## Cs2HgCl (Cmcm)
GGA-PBEsol results
lowest optical phonon at the zone centre (negative if imaginary): 15.26 cm⁻¹

## Ca2V2O7 (P-1), uniaxial strain ∥ [010]: +1.5%
r²SCAN+D3(BJ) results
calculated smallest direct gap: 3.251 eV
expt.: unstrained Ca2V2O7 (P-1): band gap 2.67 eV (powder, UV-visible absorption edge)

## ordered Mg0.125Cd0.25Zn0.625S (P3m1)
r²SCAN results
volume: 21.3 Å³ per atom

## MnFeF6 (R-3)
r²SCAN results
remark: not the ground state
volume: 13.0 Å³ per atom

## BaYSe2F (P4/mmm), (001) plane strained biaxially by -3%, remaining dimensions unchanged
GW (G₀W₀@r²SCAN) results
calculated band gap: 2.87 eV

## KAs4O6Br (P6/mmm)
LDA results
calculated band gap: 2.81 eV

## ordered WSe1.5Te0.5 (P3m1), biaxially strained by +3% in the (0001) plane
optB88-vdW results
energy relative to the unstrained cell: 23.70 meV/atom
mean in-plane stress, positive in tension: 5.310 GPa

## TlRbHgTe (F-43m)
WC results
volume: 33.5 Å³ per atom

## ferroelectric orthorhombic HfO2
r²SCAN results
remark: without LO-TO splitting
highest zone-center phonon: 741 cm⁻¹
expt.: HfO2 (P21/c): highest zone-centre phonon 773 cm⁻¹ (Raman scattering)

## Fr2TlInI6 (Fm-3m), at the lattice parameters of Fr2TlInBr6
r²SCAN results
static dielectric constant: 12.6

## CuC2N3 (Cmcm)
optB88-vdW results
shear modulus (Hill average): 4.59 GPa
Young's modulus (Hill average): 12.84 GPa
Poisson's ratio (Hill average): 0.397

## GaSeBr (P21/m), at the lattice parameters of GaSeCl
HSE06+D3 results
lowest optical phonon at the zone centre (negative if imaginary): 45.93 cm⁻¹

## ordered Ba0.5Sr0.5Mo0.5W0.5O4 (I-4m2)
GGA-PBEsol results
formation energy: -2.63 eV per atom

## 3R-MoSe2 (R3m), uniaxial strain ∥ [11-20]: -3%
GFN1-xTB (tight binding) results
remark: doubtful: it relaxed to a cell whose proportions differ from the given one's by over 8%
volume: 19.8 Å³ per atom

## AgAl2S3I (Cm)
r²SCAN results
electron effective mass: 0.27 electron masses

## LuInC3N6 (R3)
SCAN+rVV10 results
remark: doubtful: the cell isn't fully relaxed
electron effective mass: 0.59 electron masses

## HfSn2S6 (P-3m1)
HSE06+D3(BJ) results
calculated band gap: 1.82 eV

## Si2GeSn (P3m1), -3% biaxial strain in the (10-10) plane, other dimensions held
r²SCAN results
mean distance to the nearest neighbour: 2.401 Å
shortest distance from Sn to its first shell of neighbours: 2.518 Å
longest distance from Sn to its first shell of neighbours: 2.538 Å

## RbSbTe2 (R-3m)
DD-PBE0 results
calculated band gap: 1.02 eV

## ZrAgZn2 (Fm-3m)
GGA-PBEsol results
density of states within about 0.2 eV of the Fermi level: 0.453 states/eV per atom
mean Fermi velocity: 5.064 10⁵ m/s
shear modulus (Hill average): 45.72 GPa
Young's modulus (Hill average): 121.7 GPa
elastic constant C11: 158.2 GPa
elastic constant C12: 100.6 GPa

## LiSbTe2 (R-3m)
HSE results
calculated smallest direct gap: 1.232 eV
hole mass (harmonic mean over directions): 0.437 m_e

## Nb2Ti3Mn (R-3m)
HSEsol results
remark: without LO-TO splitting
highest zone-center phonon: 341 cm⁻¹

## VTaP2 (P-3m1), at the lattice parameters of VWP2
PBEsol+DMFT results
largest lasting moment of a d shell in the paramagnet: 0.227 μB
largest instantaneous moment of a d shell: 1.856 μB
mass enhancement of the quasiparticles: 1.196

## Mo2WRu3Ni6 (C2/m), -3.6% biaxial strain in the (001) plane
r²SCAN results
longest distance from Ru to its first shell of neighbours: 2.628 Å
strain normal to the (001) plane: 2.561 %